Simulation summary

| crystal | space group | system | theory | result | experiment |
|---|---|---|---|---|---|
| ZrPt5Ag2 | I4/mmm | - | WC | electronic density of states near the Fermi level (within about 0.2 eV) 0.646 states/eV per atom | - |
| L21 TaCo₂Al | - | (110) biaxial strain, ε = -2% | vdW-DF-cx | electronic density of states near the Fermi level (within about 0.2 eV) 0.759 states/eV per atom; avg. Fermi velocity vF 2.366 10⁵ m/s; spin polarization ratio near the Fermi energy -4.33 %; largest local magnetic moment (spin contribution) 0.738 Bohr magnetons | unstrained TaCo2Al (Fm-3m): ordered moment 0.75 μB (for Co) |
| orthorhombic CoPt₃Ni₂Si₃ | Imm2 | - | HISS | electronic density of states near the Fermi level (within about 0.2 eV) 0.362 states/eV per atom | - |
| orthorhombic Ge₂Si₂C | Imm2 | - | GFN1-xTB (tight binding) | electronic density of states near the Fermi level (within about 0.2 eV) 0.105 states/eV per atom | - |
| rhombohedral Ga₅N₂PSb₂ | R3m | using the Ga₅N₂PAs₂ cell parameters | SOGGA | electronic density of states near the Fermi level (within about 0.2 eV) 0.175 states/eV per atom | - |
| rhombohedral NbCo | R3̄m | - | HISS | electronic density of states near the Fermi level (within about 0.2 eV) 0.613 states/eV per atom; spin polarization ratio near the Fermi energy 14.59 %; largest local magnetic moment (spin contribution) 1.931 Bohr magnetons; total energy with respect to the Pmma structure -289.7 meV per atom | - |
| Zr3ReAl3Si2 | P-62m | - | r2SCAN+rVV10 | electronic density of states near the Fermi level (within about 0.2 eV) 0.506 states/eV per atom | - |
| CsCl-type rhodium aluminide | - | (001) biaxial strain, ε = -0.75% | AM05 | electronic density of states near the Fermi level (within about 0.2 eV) 0.299 states/eV per atom; avg. Fermi velocity vF 5.356 10⁵ m/s; energy relative to the unstrained structure 1.756 meV per atom; average in-plane normal stress (+ tensile, − compressive) -2.675 GPa | - |
| VPt2SSe5 | Cm | - | rev-vdW-DF2 | electronic density of states near the Fermi level (within about 0.2 eV) 0.330 states/eV per atom; spin polarization ratio near the Fermi energy 64.52 %; largest local magnetic moment (spin contribution) 1.139 Bohr magnetons | - |
| monoclinic MnAu₆Ag₂ | C2/m | (100) plane strained biaxially by +2.4%, remaining dimensions unchanged | r2SCAN | electronic density of states near the Fermi level (within about 0.2 eV) 0.285 states/eV per atom; spin polarization ratio near the Fermi energy 2.33 %; largest local magnetic moment (spin contribution) 4.471 Bohr magnetons; energy relative to the unstrained structure 16.60 meV per atom; average in-plane normal stress (+ tensile, − compressive) 5.976 GPa | - |
| rhombohedral Hf₃Ru₄Al | R3̄m | - | r2SCAN | electronic density of states near the Fermi level (within about 0.2 eV) 0.396 states/eV per atom; arithmetic mean of the Voigt and Reuss shear moduli 102.7 GPa; Young's modulus (Voigt–Reuss–Hill average) 265.2 GPa; elastic tensor component C11 341.4 GPa; elastic tensor component C12 134.9 GPa; elastic tensor component C13 155.6 GPa | - |
| hexagonal Hf₃Ti₃CoSb₂ | P6̄2m | - | HSE06 | electronic density of states near the Fermi level (within about 0.2 eV) 0.484 states/eV per atom; arithmetic mean of the Voigt and Reuss shear moduli 77.18 GPa; Young's modulus (Voigt–Reuss–Hill average) 194.7 GPa; elastic tensor component C11 246.3 GPa; elastic tensor component C12 105.8 GPa; elastic tensor component C13 77.14 GPa | - |